Calculated properties

formula	space group	system	measured	functional	volume [Å³/atom]
ZrBrCl	C2/m	-	-	r²SCAN	25.4
ordered Ga<sub>0.5</sub>Al<sub>0.5</sub>Cl<sub>2</sub>	Pnma	-	-	r²SCAN+D4	27.5
NaZrRuH<sub>6</sub>	F-43m	-	-	r²SCAN	8.6
B19′ ZrCu	-	-	-	r²SCAN	17.4
W<sub>2</sub>Re	P-3m1	-	-	r²SCAN	15.5
ScRu<sub>2</sub>Si<sub>2</sub>	I4/mmm	-	-	r²SCAN	15.7
quartz-type BAsO<sub>4</sub>	P3<sub>1</sub>21	-	volume = 10.25 Å³/atom (diffraction)	r²SCAN	10.3
TlGeI<sub>2</sub>Cl	Cmc2<sub>1</sub>	-	-	r²SCAN+rVV10	33.8
AuTlAl<sub>4</sub>	P4/mmm	-	-	GGA-PBE	21.0
Li<sub>6</sub>NiZn<sub>2</sub>Ge<sub>3</sub>	Imm2	-	-	r²SCAN	13.4
LaZn2Sn2	I4/mmm	-	-	GGA-PBEsol	22.8
AgAuS	C2/m	-	-	r²SCAN	20.7
Li<sub>2</sub>HfTeO<sub>6</sub>	R3	-	-	r²SCAN	10.6
Li2OsP2	P4/mbm	-	-	r²SCAN	14.0
KSr2Ta3O10	Amm2	-	-	HSE06	14.7
K<sub>2</sub>ZrTeO<sub>6</sub>	Fm-3m	-	-	r²SCAN	13.0
CsNa<sub>2</sub>Bi	R-3m	-	-	GGA-PBE	42.6
BaPd<sub>2</sub>As<sub>2</sub>	C2/m	-	-	r²SCAN+rVV10	21.0
Rb<sub>2</sub>BiF<sub>5</sub>	P4mm	-	-	r²SCAN	26.4
Ca<sub>3</sub>Cu<sub>2</sub>N<sub>3</sub>	I4/mmm	-	-	GGA-PBE	15.6
ordered ZnBr<sub>3.5</sub>Cl<sub>0.5</sub>	C2/c	-	-	r²SCAN+rVV10	31.1
GeP<sub>2</sub>	I-42m	-	-	r²SCAN+rVV10	22.3
YCuS2	P3m1	-	YCuS2 (Pnma): volume = 21.06 Å³/atom (diffraction)	r²SCAN+rVV10	20.0
BiSBr	Pmmn	non-spin-polarized	BiSBr (Pnma): volume = 26.00 Å³/atom (diffraction)	r²SCAN+rVV10	30.3